r2SCAN+rVV10 run on SnTe (Pnma), at a pressure of 3 GPa finished: unit cell dimension a = 11.92 Å, lattice parameter b = 4.348 Å, c-axis length = 4.533 Å, mass density = 6.966 g cm⁻³, average nearest-neighbor distance = 2.923 Å, shortest Sn–neighbor distance in the first coordination shell = 2.923 Å [observed: SnTe (cubic, Fm-3m) at ambient pressure: density = 6.45 g/cm³]
SevenNet-0 (machine-learned potential) run on HfZr2TiN2 (Amm2) finished: V/N = 15.2 Å3/atom
DFT-PBEsol run on B7P4Sb3 (R3m) finished: elastic modulus C44 = 100.3 GPa, νH = 0.180, empirically predicted hardness HV = 16.34 GPa, polycrystalline longitudinal sound velocity = 7.655 km s⁻¹, polycrystalline transverse sound velocity = 4.783 km s⁻¹, Debye temperature ΘD from the average sound velocity = 648.4 K
WC run on Ba3Be3AsP2H3 (R3) finished: hole eff. mass (directional harmonic avg.) = 1.726 mₑ
DFT-r2SCAN run on TaW2Ti (Imm2) finished: density of states N(E) averaged over approximately EF ± 0.4 eV = 0.867 states/eV per atom
DFT-PBEsol run on In3Se2S2 (C2/m), -1.5% equibiaxial strain in (001) finished: V/N = 22.9 Å3/atom
HSE06+D3 run on As2S2Se (R-3m) finished: V/N = 21.1 Å3/atom
evGW0@r2SCAN run on SiGe3Te4I4 (P1) finished: calculated bandgap = 1.30 eV
DFT-r2SCAN run on Ag3In2 (P-3m1) finished: V/N = 21.1 Å3/atom
DFT-r2SCAN run on Cs2TeCl4Br2 (I4/mmm) finished: effective mass of electrons = 0.59 mₑ
rVV10 run on W2Mo2Te5Se3 (Pm) finished: formation enthalpy = -0.22 eV atom⁻¹
DFT-PBEsol run on NiZnAl (P4_2/mmc) finished: lowest Γ-point phonon frequency excluding acoustic modes (imaginary reported as negative) = 82.39 1/cm, phonon-limited basal-plane resistivity at 300 K = 5.471 μΩ cm, c-axis electron-phonon resistivity at 300 K = 10.35 μΩ cm, λe-ph = 0.241, electronic MFP λe (T = 300 K) = 16.67 nm
SOGGA run on NiAs-type IrSn (P6_3/mmc) finished: density of states N(E) averaged over approximately EF ± 0.2 eV = 0.390 states/eV per atom, mean carrier speed at the Fermi energy = 7.835 10⁵ m/s
r2SCAN+D3(BJ) run on MgCuZnCdSe4 (I-4) finished: density of states N(E) averaged over approximately EF ± 0.4 eV = 0.604 states/eV per atom
AM05 run on Y2AgP2O (C2/m) (remark: doubtful: it includes the strain energy of another functional's geometry) finished: formation enthalpy = -1.73 eV atom⁻¹
DFT-r2SCAN run on rock-salt InN (Fm-3m), -3% uniaxial strain along [110] finished: lowest Γ-point phonon frequency excluding acoustic modes (imaginary reported as negative) = 224.3 1/cm
DFT-PBEsol run on Al3B2P3As2 (R3m), +0.75% biaxial strain in the (0001) plane finished: strain energy Es = 1.190 meV atom⁻¹, direction-averaged in-plane stress σip (positive for tension) = 1.427 GPa
rev-vdW-DF2 run on VFe4Pd (F-43m), on the lattice of NbFe4Pd (remark: doubtful) finished: magnetic moment = 1.02 Bohr magnetons per atom
DFT-PBEsol run on Ba2Zn2Sb2O (P63/mmc) finished: elastic modulus C13 = 27.99 GPa, elastic modulus C33 = 76.44 GPa, elastic modulus C44 = 39.34 GPa, νH = 0.235, polycrystalline longitudinal sound velocity = 3.927 km s⁻¹, polycrystalline transverse sound velocity = 2.312 km s⁻¹
DFT (LDA) run on BaZn2AlSn (I4mm) finished: calculated bandgap = 0.00 eV
GFN1-xTB (tight binding) run on WSSe (P-6m2), +1.2% shear strain between [1-100] and [0001] (remark: doubtful: it relaxed to a cell whose proportions differ from the given one's by over 8%; without LO-TO splitting) finished: ω_max(Γ) = 439 1/cm [observed: WSSe (Janus 2H-type monolayer, P3m1): highest zone-centre phonon = 423 cm⁻¹ (monolayer, 10 K, Raman)]
r2SCAN+rVV10 run on Cd2MnI5Cl (Cm), +1.5% uniaxial strain along [100] finished: magnetic moment = 0.56 Bohr magnetons per atom
PET-OMAD-S (machine-learned potential) run on Cs3RbS2 (P-4m2) finished: Hill-averaged shear modulus GH = 2.75 GPa, Hill-averaged Young's modulus = 7.82 GPa, elastic modulus C11 = 22.06 GPa, elastic modulus C12 = 16.61 GPa, elastic modulus C13 = 11.09 GPa, elastic modulus C33 = 24.22 GPa
DFT-PBEsol run on SiTe2 (I-42d), uniaxially strained by -0.8% along [001] (remark: without LO-TO splitting) finished: ω_max(Γ) = 375 1/cm
optB86b-vdW run on RuNiAgAl2 (I4mm) finished: V/N = 13.7 Å3/atom
DFT (LDA) run on ThCr2Si2-type SrCo2Si2 finished: density of states N(E) averaged over approximately EF ± 0.2 eV = 0.483 states/eV per atom
PBEsol+D3(BJ) run on BaSnSeO6 (P312) finished: V/N = 14.9 Å3/atom
DFT-r2SCAN run on LuScS2O6ClF (Pm) finished: Γ-point frequency of the computational cell's topmost phonon branch = 1053 1/cm
DD-r2SCANH run on Sr4PBiO (I4mm) finished: calculated Eg (direct) = 2.137 eV
HISS run on LaCuN (P4/nmm) (remark: without LO-TO splitting) finished: ω_max(Γ) = 463 1/cm
DFT-HSE06 run on NbRu3 (R-3m) finished: V/N = 14.2 Å3/atom
PET-OMAD-S (machine-learned potential) run on Zr3Ti3Sn2Si (P-62m) (remark: without LO-TO splitting) finished: ω_max(Γ) = 428 1/cm